Calculated properties

| Crystal | Space group | Case | Theory | Remark | Result | experiment |
|---|---|---|---|---|---|---|
| Hf4NiAl | I422, #97 | Ga incorporated on the Al sublattice, 1 of 4 replaced | PBEsol | - | ΔE_sub -0.6 eV | - |
| Al5B2N7 | R3m, #160 | C incorporated on the N sublattice (site 5 of 7), with 14.3% carbon | r2SCAN | - | calculated largest energy gap near the Fermi level 1.288 eV; calculated HOMO-LUMO energy gap ΔE_HL 0.000 eV | - |
| HfTa2MoC3 | Cm, #8 | - | HSE06 | - | calculated band gap 0.0 eV | - |
| CaMnF6 | Fm-3m | (001) surface, 4.0 Å film | PBEsol+U | doubtful: it includes the strain energy of another functional's geometry | surface energy per unit area 0.4 J m-2 | - |
| Pt3In4 | R-3m | neutral In-on-Pt antisite (next to 6 In and 2 Pt), 28-atom cell | HSE12s | - | D(E) averaged from about 0.4 eV below to about 0.4 eV above E_F 0.352 states/eV per atom | - |
| Hf4NbC5 | R-3m, #166 | N incorporated on the C sublattice (site 3 of 3), 1 of 20 replaced | HSE06 | - | D(E) averaged from about 0.4 eV below to about 0.4 eV above E_F 0.162 states/eV per atom | - |
| lithium manganese borate | P-6, #174 | Zn incorporated on the Li sublattice, 1 of 6 replaced | BEEF-vdW | not the ground state | ΔE_sub 3.8 eV | - |
| LaTl2BiSe4 | P2/m, #10 | - | PBEsol | - | calculated largest energy gap near the Fermi level 0.357 eV; calculated HOMO-LUMO energy gap ΔE_HL 0.357 eV | - |
| Zr2CuAs4 | P-4m2 | P substituting for As (site 1 of 3), 1 in 16 | HSE06 | - | D(E) averaged from about 0.4 eV below to about 0.4 eV above E_F 0.185 states/eV per atom | - |
| Mg3In | P63/mmc, #194 | neutral Mg-on-In antisite defect, 24-atom simulation cell | HSE06 | - | D(E) averaged from about 0.4 eV below to about 0.4 eV above E_F 0.375 states/eV per atom | - |
| Ni5As | C2/m | (110) surface, 8.1 Å film | LDA | - | work function φ 5.1 eV | - |
| Cu2CrS4 | - | neutral Cu vacancy defect in a sheet, 28-atom simulation cell | PBEsol | doubtful | net spin magnetic moment per cell 0.498 μB; largest local spin magnetic moment μ_spin 0.054 μB | - |
| HgSbAs | P3m1, #156 | (11-20) face, 21.8 Å thick layer | PBEsol | - | work function φ 4.4 eV | - |
| SrZnF4 | I41/a, #88 | - | HSE06 | - | cell length a 5.493 angstrom; cell parameter along the c axis 11.75 angstrom; ρ_calc 4.291 g cm⁻³; average nearest-neighbour interatomic distance 2.028 angstrom; shortest interatomic distance d_min 1.935 angstrom | a = 5.448, c = 11.657 Å (diffraction) |
| TiNbCN | C2/m | W substituting for Ti (next to 5 C and 1 N), 1 in 12 | r2SCAN | - | cell length a 9.776 angstrom; b 4.368 angstrom; cell parameter along the c axis 8.761 angstrom; average distance from the impurity site to the 6 nearest atoms 2.192 angstrom; per-atom volume change ΔV/V_0 0.088 % | - |
| AlBiS2 | P2/c, #13 | (001) face, 11.8 Å thick layer | HSE06 | doubtful: it includes the strain energy of another functional's geometry | surface energy per unit area 0.3 J m-2 | - |
| titanium disilicide | P3212, #153 | - | SCAN+rVV10 | - | D(E) averaged from about 0.4 eV below to about 0.4 eV above E_F 0.386 states/eV per atom | - |
| LaAg9Zn3 | P-1, #2 | neutral native Zn interstitial, 26-atom simulation cell | PBEsol | - | D(E) averaged from about 0.4 eV below to about 0.4 eV above E_F 0.377 states/eV per atom | - |
| bct Sn | I4/mmm | - | MVS | - | calculated band gap 0.0 eV | Sn (α): band gap 0.0 eV (300 K, direct) |
| Ta5Fe | P4/mmm, #123 | - | SevenNet-l3i5 (machine-learned potential) | - | atomic volume 17 Å^3/atom | - |
| AgSn | I4/m | (101) surface, 8.9 Å film | HSE12s | - | calculated band gap 0.0 eV | - |
| TaRh2Zn | I4/mmm, #139 | - | r2SCAN+SOC | - | calculated band gap 0.0 eV | - |
| Zr2AgAl | P4/mmm | neutral Al interstitial, 32-atom cell, from the pure elements | r2SCAN+D3(BJ)-ATM | - | E_f 1.7 eV | - |
| Mg2YPd5 | I4/mmm, #139 | Pb incorporated on the Mg sublattice, 1 of 8 replaced | r2SCAN+rVV10 | doubtful: it includes the strain energy of another functional's geometry | ΔE_sub 0.9 eV | - |
| Pb2AuI7 | P-1, #2 | - | r2SCAN+SOC | doubtful | effective mass of electrons 0.79 m_e | - |
| Ca2Y2Au3 | R-3m, #166 | (0001) face, 16.3 Å thick layer | PET-MAD-S 1.6 (machine-learned potential) | - | surface energy per unit area 0.9 J m-2 | - |
| manganese ditelluride | Pa-3, #205 | - | PBEsol | - | D(E) averaged from about 0.4 eV below to about 0.4 eV above E_F 0.891 states/eV per atom; spin polarization ratio near the Fermi energy -74.02 %; largest local spin magnetic moment μ_spin 1.223 μB | ordered moment 4.28 μB (for Mn, at 4 K) |
| AgSnBi | I4mm, #107 | (100) face, 5.0 Å thick layer | r2SCAN | - | work function φ 3.9 eV | - |
| Rb2Zn3S4 | Ibam, #72 | neutral Zn vacancy defect (site 1 of 2), 36-atom simulation cell | r2SCAN | - | net spin magnetic moment per cell 2 μB; largest local spin magnetic moment μ_spin 0.295 μB | - |
| neptunium tetrachloride | I41/amd, #141 | - | r2SCAN | - | largest local spin magnetic moment μ_spin 2.939 μB | - |
| In3P2As | P63mc, #186 | (10-10) face, 3.6 Å thick layer | HSE06 | - | calculated smallest direct gap 2.328 eV | - |
| H2MnPO5 | C2/c, #15 | N incorporated on the O sublattice (next to 1 P), 1 of 20 replaced | PBEsol | not the ground state | ΔE_sub 3.8 eV | - |